First-principles data

CdZnIn4Sn2As8 (C2), (102) surface | r2SCAN+rVV10 | valence band maximum below the vacuum level: 5.1 eV
HgZnS$_2$(102) slab (#122) | r²SCAN | valence band maximum below the vacuum level: 6.0 eV
Sr2Pb (Pnma), (001) surface | r²SCAN | valence band maximum below the vacuum level: 2.6 eV
Cs$_4$Zn$_7$Sn$_6$Sb$_{10}$(11$\bar{2}$0) slab (#161) | r²SCAN | valence band maximum below the vacuum level: 3.9 eV
Mg3N2 (R3m), (11-20) surface | r²SCAN | valence band maximum below the vacuum level: 4.1 eV
CdSe(100) slab (#205) | r²SCAN | valence band maximum below the vacuum level: 5.9 eV [measured: CdSe (P63mc): ionisation energy 6.6 eV (photoemission threshold)]
KNbS$_2$(0001) slab (#194) | r²SCAN | valence band maximum below the vacuum level: 2.2 eV
columbite-type NiV$_2$O$_6$(010) slab (#60) | r2SCAN+U | valence band maximum below the vacuum level: 8.0 eV
AgScP2Se6 (P-31c), (0001) surface | r2SCAN+rVV10 | valence band maximum below the vacuum level: 5.9 eV
Sc$_2$Ge$_2$O$_7$(001) slab (#96) | r2SCAN+rVV10 | valence band maximum below the vacuum level: 7.2 eV
Ag$_2$CdTiS$_4$(010) slab (#31) | r2SCAN+rVV10 | valence band maximum below the vacuum level: 6.0 eV
2H-GaSb(10$\bar{1}$0) slab | r²SCAN | valence band maximum below the vacuum level: 4.6 eV [measured: GaSb (F-43m): ionisation energy 4.76 eV]
Li$_3$La$_5$Ti$_6$Nb$_2$O$_{26}$(001) slab (#3) | r²SCAN | valence band maximum below the vacuum level: 5.3 eV
ZnSb$_2$(100) slab (#33) | r2SCAN+rVV10 | valence band maximum below the vacuum level: 4.6 eV
KCu3Se2 (P-3m1), (0001) surface | r2SCAN+rVV10 | valence band maximum below the vacuum level: 3.3 eV
InGaS2 (P2/m), (10-1) surface | r2SCAN+rVV10 | valence band maximum below the vacuum level: 6.2 eV
Gd$_2$CuTiO$_6$(121) slab (#11) | r²SCAN | valence band maximum below the vacuum level: 5.8 eV
K2ZnV2O7 (P-421m), (001) surface | r2SCAN+U | valence band maximum below the vacuum level: 4.5 eV
Tl$_2$AgAuGe$_2$Te$_6$(100) slab (#15) | r²SCAN | valence band maximum below the vacuum level: 4.7 eV
cubic CsK$_2$Sb(111) slab | r2SCAN+rVV10 | valence band maximum below the vacuum level: 2.0 eV [measured: CsK2Sb (Fm-3m): ionisation energy 1.9 eV (film, photoemission threshold)]
Ag$_2$MgGeTe$_4$(010) slab (#7) | r2SCAN+rVV10 | valence band maximum below the vacuum level: 5.5 eV
SrPt$_4$P$_6$(010) slab (#15) | r²SCAN | valence band maximum below the vacuum level: 4.4 eV
TlCuHfS3 (Cmcm), (010) surface | r²SCAN | valence band maximum below the vacuum level: 3.9 eV
CdSb$_2$Se$_2$S$_2$(0001) slab (#166) | r2SCAN+rVV10 | valence band maximum below the vacuum level: 5.4 eV